PBE+SOC predicts that silver subfluoride (Ag2F) (remark: without LO-TO splitting) has a highest zone-center phonon of 253 cm-1. DFT-LDA gives VNbO4 (space group I-4m2) a volume of 11.6 Å³/atom. Measurements on SnO (P4/nmm) find a band gap of 0.7 eV. DFT-LDA predicts that alpha-SnO (space group P4/nmm, #129) (remark: doubtful: so small a gap may close between the k-points) has a theoretical band gap of 0.02 eV. PET-OMAD-S (machine-learned potential) gives Mg4SSe2Te (space group P3m1, #156) a lowest optical phonon at the zone centre (negative if imaginary) of 25.99 cm⁻¹.